Simulation summary

Crystal	Symmetry	System	observed	Theory	Remark	Result
MgIn2Se2Te2	C2	-	-	r²SCAN	-	mean electronic dielectric constant ε_∞ 6.647; long-wavelength refractive index n_∞ averaged over polarisation directions 2.578
Mg3ZrAu4	Im-3m	on the lattice of Mg3ZrIr4	-	r²SCAN	-	density of states within about 0.2 eV of the Fermi energy 0.473 states/eV per atom
Cu1 In2 Sn1 Sr1	#107	using the SrAgIn2Sn cell parameters	-	PBEsol	-	(ρλ)_c 72.26 10⁻¹⁶ Ω m²
Al6 Nb1 Ni4 Ta1	#139	-	-	PBEsol	-	elastic constant C33 207.9 GPa; elastic constant C44 126.6 GPa; isotropic Poisson ratio (VRH) 0.289; longitudinal wave velocity of the polycrystalline aggregate 6.306 km s⁻¹; isotropic aggregate V_S 3.432 km s⁻¹; Debye temperature Θ_D from the average sound velocity 482.0 K
Be2 S4 Se3 Zn5	#160	-	-	PBEsol	-	long-wavelength refractive index n_∞ averaged over polarisation directions 2.514
Ge1 Pb1 Si3	#160	-	-	PET-MAD-S 1.6 (machine-learned potential)	-	mean atomic volume 24.5 Å^3/atom
Hg4SeS3	P-43m	-	-	LDA	-	excess enthalpy over a mechanical mixture of F-43m HgSe and F-43m HgS 3.521 meV atom⁻¹
Nb1 Zn1	#123	-	-	PBEsol	-	directionally averaged resistivity–mean free path product 9.582 10⁻¹⁶ Ω m²; (ρλ)_ab 7.495 10⁻¹⁶ Ω m²; (ρλ)_c 21.62 10⁻¹⁶ Ω m²; isotropic Poisson ratio (VRH) 0.310; longitudinal wave velocity of the polycrystalline aggregate 5.472 km s⁻¹; isotropic aggregate V_S 2.873 km s⁻¹
potassium fluoroselenite (KSeO2F)	#11	-0.8% uniaxial strain parallel to [100]	-	OFR2	-	strain energy per atom 0.198 meV atom⁻¹; uniaxial stress (tension positive) -0.368 GPa
Al1 N3 Sc1 Y1	#156	+1.6% uniaxial deformation along [1-100], cell otherwise fixed	-	PBEsol	-	strain energy per atom 3.066 meV atom⁻¹; uniaxial stress (tension positive) 5.673 GPa
N2 O1 Ta1 Y1	#26	-	-	r²SCAN	-	lowest zone-center optical phonon frequency (negative if imaginary) 90.80 cm-1
Lu1 Mg1 Y1	#107	-	-	r²SCAN	-	mean atomic volume 28.4 Å^3/atom
Ni3 O5 Se1	#146	-	-	r²SCAN+rVV10	-	mean atomic volume 12.4 Å^3/atom
BiGaO3	Pcca	-	-	PBEsol	without LO-TO splitting	highest phonon wavenumber at q = 0 (without LO–TO splitting) 704 cm-1
Sn1 Sr4 Te5	#139	-1.5% uniaxial strain parallel to [001]	-	DD-RSH-CAM	-	theoretical smallest valence-to-conduction band gap at the same k-point 1.227 eV
spinel germanium(IV) nitride	-	+1.5% uniaxial strain parallel to [111]	-	PBEsol+D3(BJ)	-	mean atomic volume 9.9 Å^3/atom
Ca1 Ge2 O5	#2	under biaxial strain of -1% in the (100) plane	-	HSE06	-	theoretical E_g 4.78 eV
Cs1 Li2 Na1 Se2	#99	-	-	PET-MAD-S 1.6 (machine-learned potential)	-	mean atomic volume 26.5 Å^3/atom
N6 Ti2 V1 Zr3	#164	-	-	PET-OMat-S (machine-learned potential)	without LO-TO splitting	highest phonon wavenumber at q = 0 (without LO–TO splitting) 547 cm-1
Al3 Cu1 Nb1 Ta1	#160	-	-	r²SCAN	without LO-TO splitting	highest phonon wavenumber at q = 0 (without LO–TO splitting) 550 cm-1
Al5 Cu1	#2	-	-	PBEsol	-	mean atomic volume 15.2 Å^3/atom
Hf2 Pt1 S1 Se3 Te2	#8	-	-	r²SCAN	doubtful: it includes the strain energy of another functional's geometry	ΔH_f -0.99 eV/atom
Cs1 N4 Rb1 V2	#216	+2% uniaxial deformation along [110], cell otherwise fixed	-	LDA	-	strain energy per atom 3.880 meV atom⁻¹; uniaxial stress (tension positive) 3.525 GPa
AlB2-type chromium diboride	-	strained +2.25% in shear between [1-100] and [11-20]	-	PBEsol	without LO-TO splitting	highest phonon wavenumber at q = 0 (without LO–TO splitting) 962 cm-1
magnesium metasilicate perovskite	-	-	MgSiO3 (R-3): highest zone-centre phonon 802 cm⁻¹ (powder, 293 K, Raman spectroscopy)	HSE06	without LO-TO splitting	highest phonon wavenumber at q = 0 (without LO–TO splitting) 874 cm-1
Cu1 In1 S4 Si1	#82	-	-	r²SCAN	-	theoretical E_g 1.84 eV
K1 Sb1 Sr1	#194	-	-	PET-OMAD-S (machine-learned potential)	-	mean atomic volume 33.9 Å^3/atom
MgAl2Se4	I-42m	+3% biaxial strain in the (001) plane	-	LDA	-	theoretical E_g 1.90 eV
Ba1 Mg1 Sr1	#74	-	-	r²SCAN	-	ΔH_f 0.04 eV/atom
Bi1 S4 Sb3 Te2	#8	+2% uniaxial strain parallel to [010]	-	rVV10	-	lowest zone-center optical phonon frequency (negative if imaginary) -42.54 cm-1
GaIn4N5	I4/m	-	-	SevenNet-l3i5 (machine-learned potential)	-	B_0 169 GPa
Al1 In3 N4	#160	-	-	r²SCAN	without LO-TO splitting	highest phonon wavenumber at q = 0 (without LO–TO splitting) 759 cm-1